DFT results

Crystal & Space group & Case & experimental value & Theory & Remark & Highest zone-center phonon [cm⁻¹] \\
\hline
2H-Si₀.₅Ge₀.₅ & - & +3% biaxial strain in the (0001) plane & Si0.5Ge0.5 (diamond-type random alloy, Fd-3m): highest zone-centre phonon 490 cm⁻¹ (film, 300 K, Raman scattering) & revPBE & without LO-TO splitting & 370 \\
tetragonal hafnium molybdenum carbide HfMoC₂ & P4/mmm & - & - & PBEsol & without LO-TO splitting & 693 \\
trigonal Te & P3121 & +3.6% biaxial strain in the (0001) plane, other dimensions held & unstrained Te (crystalline tellurium (helical chains), P3121): highest zone-centre phonon 144 cm⁻¹ (Raman spectroscopy) & PBE+D3(BJ) & without LO-TO splitting & 128 \\
rhombohedral Ni₃In₂PBr & R3m & - & - & PBEsol & without LO-TO splitting & 430 \\
Cd3PBi & Cmme & - & - & PET-OMat-S (machine-learned potential) & without LO-TO splitting & 277 \\
cubic MoSTe & F4̄3m & - & - & PBE & without LO-TO splitting & 418 \\
monoclinic ordered Ga₀.₇₅Al₀.₂₅As & Cm & +1% biaxial strain in the (001) plane, other dimensions held & - & PBEsol & without LO-TO splitting & 348 \\
corundum-type In2O3 & R-3c & - & highest zone-centre phonon 590 cm⁻¹ (the highest Raman-active mode, of Eg symmetry, at room temperature, by Raman scattering, on a powder) & PET-OMAD-S (machine-learned potential) & without LO-TO splitting & 585 \\
rhombohedral SnZnSSe & R3m & - & - & PBEsol & without LO-TO splitting & 295 \\
triclinic ordered Si₂.₂₅Ge₀.₇₅N₄ & P1 & -0.5% biaxial strain in the (100) plane & - & r2SCAN & without LO-TO splitting & 1041 \\
In2GaP3 & Imm2 & +1.6% uniaxial strain along [010], other dimensions held & - & PET-OMAD-S (machine-learned potential) & without LO-TO splitting & 344 \\
hcp rhenium & - & +1.5% biaxial strain in the (0001) plane, other dimensions held & - & PET-OMAD-S (machine-learned potential) & without LO-TO splitting & 139 \\
rock-salt GaN & Fm-3m & - & GaN (F-43m): highest zone-centre phonon 552 cm⁻¹ & LDA & without LO-TO splitting & 261 \\
cubic yttrium titanium oxide YTiO₃ & Pm3̄m & - & YTiO3 (Pnma): highest zone-centre phonon 650 cm⁻¹ (single crystal, 80 K, polarized Raman scattering) & PBEsol & without LO-TO splitting & 713 \\
trigonal Ga₂AlPAs₂ & P3m1 & -2.4% uniaxial strain along [0001] & - & PBE & without LO-TO splitting & 431 \\
trigonal NbMo₂ intermetallic & P3̄m1 & +3.6% biaxial strain in the (0001) plane, other dimensions held & - & PBEsol & without LO-TO splitting & 206 \\